We ran SCAN on HfZr2TiO8 [Amm2] (remark: doubtful) and found that its hole mass (harmonic mean over directions) is 1.694 m_e.
We ran PBE on Ca2LaTaO6 [I4/m] (remark: doubtful) and found that its hole mass (harmonic mean over directions) is 1.559 m_e.
We ran r²SCAN on marcasite-type osmium diphosphide and found that its hole mass (harmonic mean over directions) is 0.888 m_e, its shear modulus (Hill average) is 172.3 GPa, its Young's modulus (Hill average) is 411.9 GPa, its Poisson's ratio (Hill average) is 0.195 and its longitudinal speed of sound in a polycrystal is 6.945 km/s.
When In2TeSe [Cm] is calculated with PBE+D3(BJ) (remark: doubtful: the gap is so narrow that the bands may be inverted), the hole mass (harmonic mean over directions) is 0.086 m_e.
We ran PBE on Pb6SSe5 [Cm] and found that its hole mass (harmonic mean over directions) is 0.266 m_e.
When delafossite CuAlO2 [R-3m] is calculated with PBE (remark: doubtful), the hole mass (harmonic mean over directions) is 1.469 m_e. When it is measured, the hole mass is 0.6 m_e (delafossite 3R, single crystal, in the basal plane, 300 K, ARPES).
When Sn7ZnO8 [Cm] (uniaxially strained by +1% along [100]) is calculated with LDA, the hole mass (harmonic mean over directions) is 2.273 m_e.
When ScTaO4 (scandium tantalate) [Pc] (at 12 gigapascals) is calculated with PBEsol, the hole mass (harmonic mean over directions) is 1.334 m_e.
When Li2SbPO6 [R-3] is calculated with PBEsol, the hole mass (harmonic mean over directions) is 2.182 m_e, the shear modulus (Hill average) is 118.5 GPa, the Young's modulus (Hill average) is 291.2 GPa, the elastic constant C11 is 338.5 GPa and the elastic constant C12 is 63.54 GPa.
When In6Se5S [Cm] is calculated with PBE+D3, the hole mass (harmonic mean over directions) is 0.127 m_e.
When CsS2O6 [R-3m] is calculated with LDA, the hole mass (harmonic mean over directions) is 0.838 m_e.
We ran rev-vdW-DF2 on Na3BN2 [P21/c] and found that its hole mass (harmonic mean over directions) is 3.140 m_e.
When BaCeNCl3 [Ima2] (+2.4% (001) biaxial strain) is calculated with PBE (remark: doubtful), the hole mass (harmonic mean over directions) is 4.610 m_e.
We ran TPSS on 4H-silicon carbide (+1.6% (11-20) biaxial strain) and found that its hole mass (harmonic mean over directions) is 0.669 m_e. As measured, unstrained SiC (4H, P63mc) has a hole mass of 1 m_e (300 K).
When GaB4P5 [Cm] ([001], [010] shear strain component = +3.6%) is calculated with GFN1-xTB (tight binding), the hole mass (harmonic mean over directions) is 0.248 m_e, the energy relative to the unstrained cell is 4.474 meV/atom and the shear stress is 2.873 GPa.
We ran LDA on WMoSe4 [P-6m2] (+2% (0001) biaxial strain) and found that its hole mass (harmonic mean over directions) is 0.778 m_e.
We ran LDA on Cd2SnO4 (cadmium stannate) [Imma] (with the lattice vectors of Zn2SnO4) (remark: doubtful) and found that its hole mass (harmonic mean over directions) is 2.766 m_e.
We ran PBEsol on PbTa2O6 [R3] and found that its hole mass (harmonic mean over directions) is 2.385 m_e.
When Sc2In2AlN5 [C2/m] (uniaxially strained by +1.5% along [010]) is calculated with r²SCAN, the hole mass (harmonic mean over directions) is 0.715 m_e, the energy relative to the unstrained cell is 2.483 meV/atom and the uniaxial stress, positive in tension is 4.850 GPa.
When YSc2InN4 [R3m] ((0001) in-plane biaxial strain of -3.6%, no out-of-plane cell relaxation) is calculated with r²SCAN, the hole mass (harmonic mean over directions) is 0.411 m_e.
We ran PBEsol on TaSbO5 [I4mm] (remark: doubtful) and found that its hole mass (harmonic mean over directions) is 1.437 m_e.
We ran PBEsol on YAl4BN6 [P3m1] and found that its hole mass (harmonic mean over directions) is 0.734 m_e.
When Ag2MgC2O6 [R-3] is calculated with LDA (remark: doubtful), the hole mass (harmonic mean over directions) is 3.941 m_e.
When PbMg5S3Se3 [Cm] (at 4 gigapascals) is calculated with MS2 (remark: doubtful), the hole mass (harmonic mean over directions) is 1.298 m_e.
When La2ScAl3O9 [Cmmm] is calculated with r²SCAN, the hole mass (harmonic mean over directions) is 0.858 m_e.
We ran PBE on delafossite ScCuO2 [R-3m] ([11-20], [1-100] shear strain component = +2.25%) (remark: doubtful) and found that its hole mass (harmonic mean over directions) is 0.908 m_e.
When NaAuO2 (sodium aurate) [P-1] (with the lattice vectors of NaMnO2) is calculated with r²SCAN, the hole mass (harmonic mean over directions) is 2.134 m_e.
When KCu2NbSe4 [Ama2] (at 1 gigapascals) is calculated with PBE (remark: doubtful), the hole mass (harmonic mean over directions) is 1.027 m_e.
We ran RPBE on K4SnS4 [P-43m] and found that its hole mass (harmonic mean over directions) is 6.009 m_e.
We ran LDA on Cs2SnGeBr6 [P4/m] ((100) in-plane biaxial strain of +2.4%, no out-of-plane cell relaxation) and found that its hole mass (harmonic mean over directions) is 0.059 m_e.
When MgZnO2 [R-3m] (uniaxially strained by +2.4% along [0001]) is calculated with PBE+D3, the hole mass (harmonic mean over directions) is 1.074 m_e, the energy relative to the unstrained cell is 4.392 meV/atom and the uniaxial stress, positive in tension is 6.511 GPa.
We ran rev-vdW-DF2 on YScGa4N6 [Cm] (+2.4% biaxial strain in the (001) plane) and found that its hole mass (harmonic mean over directions) is 1.524 m_e.